DFT results

At the r²SCAN+rVV10 level, Ag3 Rb4 Sb6 Sn14 (Pm-3) (treated as non-magnetic) shows an atomic volume of 33.5 Å³ per atom. At the r2SCAN level, Ca2 H2 In2 Yb1 (I4/mmm) shows an atomic volume of 21.5 Å³ per atom. According to r2SCAN, S2 Ta1 Tl1 (P6₃/mmc) has an atomic volume of 22.3 Å³ per atom. At the r2SCAN level, Cd1 N3 O6 Rb1 (C2) shows an atomic volume of 16.7 Å³ per atom. In experiments on Cd1 N3 O6 Rb1 (R3), the volume is 14.11 Å³/atom (diffraction). At the r2SCAN level, La4 O4 Se3 (Amm2) shows an atomic volume of 21.2 Å³ per atom. Experiment gives it a volume of 21.19 Å³/atom (diffraction). According to r2SCAN, Mo1 Pt1 (P4/mmm) has an atomic volume of 15.2 Å³ per atom. At the r²SCAN+D4 level, BiSI (P3m1) shows an atomic volume of 33.2 Å³ per atom. When BiSI (Pnma) is measured, the volume is 29.62 Å³/atom (diffraction). At the PBEsol level, As1 Bi1 Rh2 (Pmn2₁) shows an atomic volume of 17.6 Å³ per atom. According to HSE06, BaCa6O7 (Immm) has an atomic volume of 14.9 Å³ per atom. At the r2SCAN level, Y2O3 (Pbcn) shows an atomic volume of 14.1 Å³ per atom. Measurements on Y2O3 (Ia-3) find a volume of 14.90 Å³/atom (295 K, diffraction). According to r2SCAN, Cu2 Mg3 Sn3 (P3m1) has an atomic volume of 21.5 Å³ per atom. According to r²SCAN+rVV10, Hg1 In1 Sb1 Te1 (R3m) has an atomic volume of 34.8 Å³ per atom. At the r²SCAN+rVV10 level, BaLaAgBr6 (P-6) shows an atomic volume of 29.8 Å³ per atom. According to PBEsol, Be2 Re1 (Fd-3m) has an atomic volume of 9.7 Å³ per atom. At the r2SCAN level, N4 Ra1 Ta2 (I4/mmm) shows an atomic volume of 17.6 Å³ per atom. At the r²SCAN+rVV10 level, Br7 K5 (C2/m) shows an atomic volume of 35.6 Å³ per atom.